Computed values

Crystal & Symmetry & System & Method & Remark & Result & experiment \\
\hline
Ga$_{5}$AlN$_{6}$ & Cm, No. 8 & at a pressure of 2.5 GPa & DFT (PBE) & - & atomic volume 11 Å^3/atom & - \\
HfTaCN & P4/mmm, No. 123 & - & DFT (r2SCAN) & doubtful: it includes the strain energy of another functional's geometry & formation energy from the elements -1.3 eV atom⁻¹ & - \\
Zr$_{2}$CN & Fmmm, No. 69 & - & DFT-LDA & - & formation energy from the elements -1.7 eV atom⁻¹ & - \\
ZrN & P63/mmc & -1.5% biaxial strain in the (11-20) plane & DFT (PBEsol) & - & lowest optical phonon frequency at Γ (imaginary shown as negative) 187.7 cm⁻¹ & - \\
ScNbO$_{4}$ & P$\bar{4}$m2, No. 115 & in the AlNbO$_{4}$ lattice & WC & doubtful & CBM effective mass 0.63 mₑ & - \\
ordered Mg$_{0.25}$Hg$_{0.5}$Zn$_{0.25}$O & Pmmm, No. 47 & at a pressure of 4 GPa & DFT (PBE) & - & DOS within ~0.2 eV of E$_{F}$ 0.152 states/eV per atom & - \\
4H-Ge & - & biaxially strained by +2% in the (0001) plane & DFT (PBE) & - & atomic volume 25 Å^3/atom & unstrained Ge (Fd-3m): volume 22.64 Å³/atom (298 K, diffraction) \\
Ba$_{2}$AlTaO$_{6}$ & P4/mmm, No. 123 & biaxially strained by -1% in the (001) plane & HSE06@PBE & - & calculated E$_{gap}$ 2.8 eV & - \\
low quartz (SiO$_{2}$) & - & under biaxial strain of +1.5% in the (0001) plane, other dimensions fixed & DFT (PBE) & - & calculated min. direct gap 5.835 eV & unstrained SiO2 (P42/mnm): optical gap 8.75 eV (single crystal, 290 K, optical absorption threshold) \\
RuNi$_{3}$CuAl$_{5}$ & P4mm, No. 99 & - & DFT (r2SCAN) & - & atomic volume 12 Å^3/atom & - \\
ordered ZnS$_{0.6}$Se$_{0.4}$ & R3m, No. 160 & sheared by +4.5% between the [0001] and [1$\bar{1}$00] axes & PET-OMat-S+D3(BJ) (machine-learned potential) & - & strain energy E$_{s}$ 3.335 meV atom⁻¹; shear stress component 1.146 GPa & - \\
demicheleite-(Br) (BiSBr) & Pnma & -3% biaxial strain in the (100) plane & PBE+D3 & - & atomic volume 27 Å^3/atom & unstrained BiSBr (Pnma): volume 26.00 Å³/atom (diffraction) \\
LaBrCl$_{2}$ & Pm, No. 6 & -3% [100] uniaxial strain & DFT (r2SCAN) & - & calculated min. direct gap 4.231 eV & - \\
MgGe$_{2}$TeO$_{6}$ & Fm$\bar{3}$m, No. 225 & - & SevenNet-l3i5 (machine-learned potential) & - & formation energy from the elements -1.1 eV atom⁻¹ & - \\
ordered In$_{0.5}$Ga$_{0.5}$AlO$_{3}$ & R3, No. 146 & at a pressure of 7.5 GPa & DFT-LDA & - & CBM effective mass 0.32 mₑ & - \\
Ga4Al2As5Sb & Pm & - & GW (G₀W₀@PBEsol) & - & calculated min. direct gap 0.947 eV & - \\
CdZn4S4Se & R3m & -1.2% uniaxial strain along [11-20] & DFT (PBEsol) & - & average lateral strain 0.367 % & - \\
MgCdZn2O4 & P3m1 & - & mBJ & - & calculated E$_{gap}$ 2.3 eV & - \\
Cd3F2Br4 & I4/mmm & - & DFT (r2SCAN) & - & elastic stiffness constant C$_{33}$ 104.3 GPa; elastic stiffness constant C$_{44}$ 3.79 GPa & - \\
TaTiC$_{2}$ & P4/mmm, No. 123 & +2.4% [100] uniaxial strain & PET-OMat-S (machine-learned potential) & - & atomic volume 11 Å^3/atom & - \\
cubic ZrO$_{2}$ & Fm$\bar{3}$m, No. 225 & - & DFT (PBE) & - & calculated min. direct gap 3.852 eV & ZrO2 (monoclinic, P21/c): smallest direct gap 5.3 eV (electron energy loss spectroscopy) \\
Au$_{2}$PbSb$_{2}$ & Cmcm, No. 63 & - & DFT (PBE) & - & formation energy from the elements 0.2 eV atom⁻¹ & - \\
AuCu3-type LuPd$_{3}$ & - & - & MACE-MPA-0 (machine-learned potential) & - & atomic volume 17 Å^3/atom & volume 16.35 Å³/atom (diffraction) \\
MoTaTe$_{4}$ & P$\bar{6}$m2, No. 187 & biaxially strained by +2% in the (0001) plane & rev-vdW-DF2 & - & atomic volume 27 Å^3/atom & - \\
BVGe$_{2}$ & R3m, No. 160 & - & DFT (PBE) & not the ground state & net magnetic moment μ 0.8 μ_B/atom & - \\
SnBiSbTe$_{4}$ & - & sheet & DFT (PBEsol) & - & E$_{vac}$ − E$_{CBM}$ 4.3 eV & - \\
MoN & P6$_{3}$/mmc, No. 194 & biaxially strained by -2% in the (0001) plane & rSCAN & doubtful: it includes the strain energy of another functional's geometry & strain energy E$_{s}$ 31.25 meV atom⁻¹ & - \\
PbZn$_{4}$S$_{5}$ & R3m, No. 160 & - & SevenNet-0 (machine-learned potential) & - & lowest optical phonon frequency at Γ (imaginary shown as negative) -25.56 cm⁻¹ & - \\
Ti$_{2}$ZrMoSi$_{4}$ & Pmm2, No. 25 & - & DFT (PBEsol) & - & formation energy from the elements -0.5 eV atom⁻¹ & - \\
TaWGe$_{2}$Si$_{2}$ & C2, No. 5 & - & DFT (PBEsol) & - & formation energy from the elements -0.2 eV atom⁻¹ & - \\
BaBPF$_{10}$ & P$\bar{6}$2m, No. 189 & - & PW91 & - & calculated min. direct gap 7.367 eV & - \\
MgZnTe2 & P3m1 & +2.4% biaxial strain in the (0001) plane, other dimensions held & HSE06@PBE & - & calculated E$_{gap}$ 2.1 eV & - \\